{"compound": "ZrHfN2O", "space_group": "I4mm, #107", "system": "at 9 GPa", "method": "MS0", "calculated electronic band gap [eV]": 2.2}
{"compound": "Ir3V2", "space_group": "I4/mmm, #139", "method": "PBEsol+SOC", "calculated electronic band gap [eV]": 0.0}
{"compound": "LiPbN", "space_group": "P63mc", "method": "HSE06 hybrid DFT", "calculated electronic band gap [eV]": 1.8}
{"compound": "MoNb5C3N3", "space_group": "P3m1, #156", "method": "DFT-LDA", "calculated electronic band gap [eV]": 0.0}
{"compound": "B5N2P2As", "space_group": "I-4m2, #119", "system": "at 2.5 GPa", "method": "B3PW91", "calculated electronic band gap [eV]": 1.6}
{"compound": "VW2HfC4", "space_group": "P4/mmm, #123", "system": "on the lattice of HfTa2VC4", "method": "HSE06 hybrid DFT", "calculated electronic band gap [eV]": 0.0}
{"compound": "ZnP2", "space_group": "P63/mmc, #194", "method": "DFT-LDA", "calculated electronic band gap [eV]": 0.0, "experiment": "ZnP2 (P41212): band gap 2.21 eV (optical spectra)"}
{"compound": "1T-TiS2", "space_group": "P-3m1", "system": "+1.2% shear strain between [1-100] and [11-20]", "method": "HSE06+D3(BJ)", "calculated electronic band gap [eV]": 0.3, "experiment": "unstrained TiS2 (C6, P-3m1): optical gap 0.7 eV (298 K, Ti1+xS2, x near 0)"}
{"compound": "ZnCaCs2As2", "space_group": "P-4m2, #115", "method": "r2SCAN meta-GGA", "calculated electronic band gap [eV]": 1.1}
{"compound": "tungstenite (WS2)", "space_group": "P63/mmc, #194", "system": "+3% uniaxial strain along [11-20]", "method": "LC-ωPBE", "calculated electronic band gap [eV]": 5.1, "experiment": "unstrained WS2 (layer-type, P63/mmc): band gap 1.35 eV"}
{"compound": "GaIn3As4", "space_group": "P-4m2, #115", "method": "mTASK", "calculated electronic band gap [eV]": 0.7, "experiment": "In0.75Ga0.25As (alloy, F-43m): band gap 0.57 eV (12 K, band-to-band photoluminescence peak)"}
{"compound": "TlLiCl2", "space_group": "Cmcm, #63", "system": "+3% biaxial strain in the (010) plane, other dimensions held", "method": "HSE06 hybrid DFT", "calculated electronic band gap [eV]": 4.4}
{"compound": "Pt4S2Se5Te", "space_group": "P3m1, #156", "system": "+1.5% biaxial strain in the (0001) plane", "method": "sX-LDA", "calculated electronic band gap [eV]": 0.0}
{"compound": "MgPd3Ni2", "space_group": "P-3m1", "method": "HSEsol", "calculated electronic band gap [eV]": 0.0}
{"compound": "GeSi3O8", "space_group": "P-4, #81", "method": "LAK", "calculated electronic band gap [eV]": 5.7}
{"compound": "Sb2GaN2As", "space_group": "P3m1, #156", "system": "on the lattice of In2GaN2As", "method": "HSE06 hybrid DFT", "calculated electronic band gap [eV]": 0.0}
{"compound": "Zr3Sb", "space_group": "Pm-3m, #221", "method": "HISS", "calculated electronic band gap [eV]": 0.0}
{"compound": "Cu2AgFrSe2", "space_group": "C2/m, #12", "system": "-1% biaxial strain in the (010) plane", "method": "DFT (PBEsol)", "calculated electronic band gap [eV]": 1.5}
{"compound": "Ni2PdIn", "space_group": "P4/mmm", "method": "HSE06 hybrid DFT", "remark": "doubtful: it relaxed to a cell whose proportions differ from the given one's by over 8%", "calculated electronic band gap [eV]": 0.0}
{"compound": "GaAl3As4", "space_group": "P2/m", "method": "SCAN+rVV10", "calculated electronic band gap [eV]": 0.0, "experiment": "Ga0.25Al0.75As (alloy, F-43m): band gap 2.0 eV (300 K, indirect, Schottky barrier photoresponse)"}
{"compound": "CuBS2", "space_group": "P21, #4", "method": "GW (G₀W₀@HSE06)", "calculated electronic band gap [eV]": 1.9, "experiment": "CuBS2 (I-42d): band gap 3.61 eV (powder, UV-Vis diffuse reflectance)"}
{"compound": "Sr2SeH2", "space_group": "I4/mmm, #139", "system": "+6.75% shear strain between [110] and [001]", "method": "optB88-vdW", "calculated electronic band gap [eV]": 2.3}
{"compound": "NaN3", "space_group": "C2/m, #12", "method": "r2SCAN meta-GGA", "calculated electronic band gap [eV]": 4.5}
{"compound": "MoVSi4", "space_group": "C2/m, #12", "method": "WC", "calculated electronic band gap [eV]": 0.0}
{"compound": "ilmenite-type MgGeO3", "space_group": "R-3, #148", "system": "-3% biaxial strain in the (10-10) plane", "method": "OFR2", "calculated electronic band gap [eV]": 4.3, "experiment": "unstrained MgGeO3 (Pbca): optical gap 5.68 eV (polycrystal, 295 K, diffuse reflectance)"}
{"compound": "PNO", "space_group": "P32, #145", "method": "RS-DDH", "calculated electronic band gap [eV]": 8.4}
{"compound": "CdZr5", "space_group": "P4/mmm, #123", "method": "WC", "calculated electronic band gap [eV]": 0.0}
{"compound": "CdZnGe2Bi4", "space_group": "I-4, #82", "method": "r2SCAN meta-GGA", "calculated electronic band gap [eV]": 0.0}
{"compound": "Sn3Se4Te2", "space_group": "P-3m1, #164", "method": "BEEF-vdW", "calculated electronic band gap [eV]": 0.0}
{"compound": "Ni2B", "space_group": "C2/m, #12", "method": "DFT (PBEsol)", "calculated electronic band gap [eV]": 0.0, "experiment": "Ni2B (I4/mcm): band gap 0 eV (metallic, no gap)"}
{"compound": "SrBaLi2Sb2", "space_group": "P-3m1, #164", "system": "on the lattice of Li2BaCaSb2", "method": "SCAN", "calculated electronic band gap [eV]": 0.6}
{"compound": "YB6", "space_group": "Pm-3m, #221", "method": "HSE06 hybrid DFT", "calculated electronic band gap [eV]": 0.0}